DFT results

## Na4ClF3 (space group #221)
optB88-vdW results
isotropic shear modulus μ (Hill approximation): 25.22 GPa
Young's modulus E in the Hill approximation: 61.99 GPa
ν_VRH: 0.229
aggregate compressional wave velocity V_P: 5.422 km/s
shear sound speed (polycrystalline): 3.214 km/s
Θ_D (elastic): 423.4 K

## In3Al2N5 (space group #160), lead-for-indium substitution (site 2 of 3), 1/12 substitution
PBE0 results
computed maximum bandgap in the neighbourhood of the Fermi energy: 0.723 eV
computed gap between the highest occupied and lowest unoccupied levels: 0.000 eV
observed: Al0.40In0.60N (alloy, P63mc): optical gap = 2.3 eV (film, 298 K, apparent gap, high residual carrier concentration, optical transmittance)

## HfPtSi (space group #62)
DFT (PBE) results
lattice parameter a: 6.605 angstrom
b lattice parameter: 3.909 angstrom
c: 7.586 angstrom
mass density: 13.62 g/cm3
average distance from each atom to its closest neighbor: 2.575 angstrom
min. internuclear distance: 2.488 angstrom
observed: a = 6.549, b = 3.883, c = 7.506 Å (diffraction, on the paper's own axes)

## Cd2SnO4 (space group Fd-3m), neutral Sn vacancy, 28-atom cell
DFT (PBE) results
net μ_spin per cell: 4 μB
highest spin moment of any atom: 0.795 μB

## In4Al4P4Sb3As (space group R3m)
PET-MAD-S 1.6 (machine-learned potential) results
average volume per atom: 26.6 Å3/atom

## TaNbMo2C2 (space group #156), nitrogen-for-carbon substitution (next to 6 Mo), N doping level: 8.33%
DFT (PBE) results
density of states within about 0.4 eV of the Fermi energy: 0.408 states/eV per atom

## sodium orthovanadate (space group #121), zirconium-for-vanadium substitution, 1/4 substitution
DFT (PBE) results
net μ_spin per cell: 1 μB
highest spin moment of any atom: 0.170 μB

## Pb4S2SeTe (space group P-1), neutral S-on-Se antisite, 32-atom cell
DFT (r2SCAN) results
computed maximum bandgap in the neighbourhood of the Fermi energy: 0.702 eV
computed gap between the highest occupied and lowest unoccupied levels: 0.702 eV

## ScAlN2, (11-20) surface slab, thickness ≈ 9 Å, indexed as {110} in the underlying cubic cell, B substituted for the outermost Al
PW91 results
conduction band minimum below the vacuum level: 2.72 eV

## CoPtSi2 (space group Pmc21)
PET-OMat-S (machine-learned potential) results
lowest q = 0 optical phonon frequency ν_opt (minus sign if imaginary): 81.15 1/cm

## O3-NaTiO2(11-20) surface, t_film = 4.5 Å
DFT (PBE) results
work function φ: 2.10 eV

## arsenolamprite (arsenic), atomically thin sheet, thickness of 5 layers
r2SCAN+rVV10 results
computed minimum direct energy gap: 0.213 eV
observed: bulk As (Cmce): band gap = 0.29 eV (quoted from a scanning tunnelling study)